KCuC2 (space group No. 123)
functional: SevenNet-0 (machine-learned potential)
remark: without LO-TO splitting
highest-frequency Γ mode without LO–TO splitting: 1922 cm-1
experiment: KCuC2 (P42/mmc): highest zone-centre phonon 1959 cm⁻¹ (powder, Raman)